| Crystal | Space group | System | observed | Theory | Remark | Top optical phonon [cm⁻¹] |
|---|---|---|---|---|---|---|
| Ba₂Te₂SeS | P1 | under biaxial strain of +1.2% in the (001) plane | - | PET-OMat-S (machine-learned potential) | without LO-TO splitting | 297 |
| Al₂NP | Cm | - | - | PBEsol | without LO-TO splitting | 637 |
| ordered Hf₀.₅Zr₁.₅Cu | P4mm | - | - | r2SCAN | without LO-TO splitting | 212 |
| Sr4AsBiO | I4mm | - | - | r2SCAN | without LO-TO splitting | 309 |
| Ba2CaWO6 | C2/m | +2% uniaxial strain along [001], other dimensions held | unstrained Ba2CaWO6 (I4/m): highest zone-centre phonon = 834 cm⁻¹ (powder, Raman) | r2SCAN | without LO-TO splitting | 812 |
| C₃H₁₂GaN | R3m | - | - | rVV10 | without LO-TO splitting | 3048 |
| MnP-type WP | Pnma | +4.5% biaxial strain in the (001) plane, other dimensions held | - | PET-OMAD-S (machine-learned potential) | without LO-TO splitting | 370 |
| rock salt HfC | - | +3% equibiaxial strain in (111), other strain components zero | - | HISS+SOC | without LO-TO splitting | 363 |
| Ag₂SnGeBr₆ | R3 | - | - | PBEsol | without LO-TO splitting | 165 |
| Ca3Cu2Ga | P4/mmm | - | - | PBEsol | without LO-TO splitting | 192 |
| ZnO | I4/m | - | ZnO (P63mc): highest zone-centre phonon = 552 cm⁻¹ (the silent B1 mode, at 10 K, by inelastic neutron scattering, on a single crystal) | PBEsol | without LO-TO splitting | 636 |
| AlN | F-43m | +1.2% shear strain between [001] and [110] | AlN (F-43m): highest zone-centre phonon = 646 cm⁻¹ (film, infrared spectroscopic ellipsometry) | r2SCAN | without LO-TO splitting | 669 |
| InGaSn2 | P4/mmm | - | - | PET-MAD-S 1.6 (machine-learned potential) | without LO-TO splitting | 127 |
| LiCuSc₂Se₄ | I4̄2m | - | - | r2SCAN | without LO-TO splitting | 317 |
| B₃N₂P | I4̄m2 | under 9 GPa | - | GFN1-xTB (tight binding) | without LO-TO splitting | 1019 |
| Au3Cu | Pm-3m | -2% biaxial strain in the (110) plane | - | r2SCAN | without LO-TO splitting | 170 |
| Au₂ZnSiS₄ | I4̄2m | - | - | r2SCAN | without LO-TO splitting | 490 |
| Zr2Al | I4/mcm | - | - | EAM (force field) | doubtful: it relaxed to a cell whose proportions differ from the given one's by over 8%; without LO-TO splitting | 361 |
| Zn4CdS3Se2 | I4mm | - | - | SevenNet-0 (machine-learned potential) | without LO-TO splitting | 293 |
| GaCl₂I | C2/m | - | - | rVV10 | without LO-TO splitting | 382 |
| hexagonal-diamond Ge | P63/mmc | +1% uniaxial strain along [1-100] | unstrained Ge (4-layer polytype, P63/mmc): highest zone-centre phonon = 299 cm⁻¹ (powder, Raman) | optB88-vdW | without LO-TO splitting | 271 |
| MgHg2Zn3Se6 | P3m1 | - | - | r2SCAN | without LO-TO splitting | 313 |
| Li₂MgGeTe₄ | I4̄ | under biaxial strain of +2% in the (001) plane | - | PBEsol | without LO-TO splitting | 339 |
| Ga₃As₃Te₄Se₂ | P1̄ | - | - | PET-OMAD-S (machine-learned potential) | without LO-TO splitting | 167 |
| C49 HfSi2 | Cmcm | +1.5% biaxial strain in the (010) plane, other dimensions held | - | HSE06 | without LO-TO splitting | 425 |
| ordered Ga₀.₅Al₀.₅Sb | P4̄m2 | - | - | r2SCAN | without LO-TO splitting | 330 |
| TaIrCu₂ | I4/mmm | - | - | PBEsol | without LO-TO splitting | 235 |
| MgBaSi | P4/nmm | - | - | PBEsol | without LO-TO splitting | 303 |
| Rh₃NiGa₂ | P3̄m1 | - | - | PBEsol | without LO-TO splitting | 248 |
| Rh₅Cd | P4/mmm | uniaxial strain ∥ [110]: +2.4%, transverse dimensions constant | - | r2SCAN | without LO-TO splitting | 220 |
| InGa₂Al₂N₅ | R3m | - | - | PET-OMat-S (machine-learned potential) | without LO-TO splitting | 786 |
| CdI2-type HfS₂ | - | under 4 GPa | HfS2 (P-3m1) at ambient pressure: highest zone-centre phonon = 338 cm⁻¹ (Raman at room temperature) | r2SCAN+D3(BJ) | without LO-TO splitting | 361 |